rev-vdW-DF2 run on trigonal HfTi2Te6 (P-31m) finished: volume = 28 Å³ per atom
r²SCAN-L run on monoclinic In3Al2NP4 (Cm) (remark: doubtful) finished: hole mass (harmonic mean over directions) = 0.252 m_e
hybrid DFT (HSE06) run on hexagonal BN (boron nitride) (P-6m2), Au replacing B (Au_B) (site 1 of 2), 12.5% Au substitution finished: calculated widest gap near the Fermi level = 1.757 eV, calculated gap between filled and empty levels = 0.000 eV [measured: undoped BN (P-6m2): optical gap = 6.04 eV (deep-UV cryogenic micro-photoluminescence of the exciton)]
MS1 run on triclinic Ga3Al2BAs6 (P1) finished: calculated widest gap near the Fermi level = 0.741 eV, calculated gap between filled and empty levels = 0.741 eV